Calculated properties

DFT-HSE06 run on SrMnO3 (C2221) finished: theoretical minimum direct band gap = 3.64 eV, crystal density = 5.46 g/cm^3, E_hull (compound itself excluded from the hull) = -21 meV/atom [measured: SrMnO3 (4H hexagonal perovskite, P63/mmc): band gap 2.5 eV (film, UV-Vis transmission)]
DFT-HSE06 run on CdCaO2 (P4/mmm) finished: theoretical minimum direct band gap = 2.79 eV, crystal density = 5.73 g/cm^3 [measured: Cd0.5Ca0.5O (alloy, Fm-3m): optical gap 2.83 eV]
DFT-HSE06 run on Ta8CuY4LiRb2O28 (C2) finished: theoretical minimum direct band gap = 3.26 eV, theoretical band gap including spin-orbit coupling = 3.21 eV, crystal density = 6.69 g/cm^3, E_hull (compound itself excluded from the hull) = 53 meV/atom
DFT-HSE06 run on Ga2Li3N3 (R-3m) finished: theoretical minimum direct band gap = 1.98 eV, crystal density = 3.97 g/cm^3
DFT-HSE06 run on 2H-MoSe2 finished: theoretical minimum direct band gap = 1.87 eV, theoretical band gap including spin-orbit coupling = 1.47 eV [measured: smallest direct gap 1.54 eV (spectroscopic ellipsometry), band gap 1.09 eV (2H, bulk)]
DFT-HSE06 run on Ca2TeSe (Fd-3m) finished: theoretical minimum direct band gap = 2.37 eV, theoretical band gap including spin-orbit coupling = 2.12 eV
DFT-HSE06 run on Ni2FeSbO6 (R3) finished: theoretical minimum direct band gap = 3.63 eV, crystal density = 6.19 g/cm^3, E_hull (compound itself excluded from the hull) = 25 meV/atom
DFT-HSE06 run on CsAl6O2N5 (I-42m) finished: theoretical minimum direct band gap = 3.25 eV
DFT-r2SCAN run on half-Heusler MgLiAs finished: theoretical minimum direct band gap = 2.38 eV
DFT-HSE06 run on Nb2CaO4 (Pnma) finished: theoretical minimum direct band gap = 0.38 eV
DFT-HSE06 run on SrCaU2O8 (C2/m) finished: theoretical minimum direct band gap = 3.79 eV
DFT-HSE06 run on ZnThAsN (R-3m) finished: theoretical minimum direct band gap = 1.00 eV, theoretical band gap including spin-orbit coupling = 0.76 eV
DFT-HSE06 run on CaMgSbBr (P63mc) finished: theoretical minimum direct band gap = 2.49 eV
r²SCAN+rVV10 run on rutile TiO2 (P42/mnm) finished: theoretical minimum direct band gap = 2.22 eV [measured: smallest direct gap 3.2 eV (rutile)]
DFT-HSE06 run on Sb3AsTe6 (P21/m) finished: theoretical minimum direct band gap = 0.47 eV
r²SCAN+U run on Mn2CrSbO6 (R3) finished: theoretical minimum direct band gap = 2.44 eV
r²SCAN+rVV10 run on Sn2Cs2S3 (C2/c) finished: theoretical minimum direct band gap = 2.19 eV
DFT-HSE06 run on Mg4TeSe2S (Pmm2) finished: theoretical minimum direct band gap = 2.41 eV, theoretical band gap including spin-orbit coupling = 2.31 eV
DFT-HSE06 run on InAl3As4 (Pmn21) finished: theoretical minimum direct band gap = 2.17 eV
DFT-HSE06 run on PbSi2O6 (P-31m) finished: theoretical minimum direct band gap = 2.94 eV, theoretical band gap including spin-orbit coupling = 2.77 eV
DFT-HSE06 run on BiLuS3 (C2/m) finished: theoretical minimum direct band gap = 2.49 eV
r²SCAN+rVV10 run on Al2SbAs (P-4m2) finished: theoretical minimum direct band gap = 1.37 eV
DFT-HSE06 run on W2SnHfY2O12 (P2) finished: theoretical minimum direct band gap = 1.60 eV
DFT-r2SCAN run on orthorhombic TaLaO4 finished: theoretical minimum direct band gap = 3.96 eV
DFT-HSE06 run on LiBiO3 (R3c) finished: theoretical minimum direct band gap = 2.01 eV [measured: LiBiO3 (Pccn): optical gap 1.7 eV (diffuse reflectance)]
DFT-HSE06 run on V4TiO12 (R-3) finished: theoretical minimum direct band gap = 3.12 eV
DFT-HSE06 run on WSi2N4 (P-6m2) finished: theoretical minimum direct band gap = 2.91 eV, theoretical band gap including spin-orbit coupling = 2.54 eV
DFT-HSE06 run on TaTh2BiO8 (I-42m) finished: theoretical minimum direct band gap = 4.84 eV
DFT-HSE06 run on KBaCuSnSe4 (I222) finished: theoretical minimum direct band gap = 2.05 eV, theoretical band gap including spin-orbit coupling = 1.88 eV
DFT-HSE06 run on BSe (C2/m) finished: theoretical minimum direct band gap = 3.58 eV, theoretical band gap including spin-orbit coupling = 3.34 eV, crystal density = 3.85 g/cm^3, E_hull (compound itself excluded from the hull) = -49 meV/atom
DFT-HSE06 run on Li2SrBr4 (Cmc21) finished: theoretical minimum direct band gap = 5.70 eV
r²SCANh run on LaCa2SbO6 (P21/c) finished: theoretical minimum direct band gap = 5.65 eV, crystal density = 5.21 g/cm^3, E_hull (compound itself excluded from the hull) = 66 meV/atom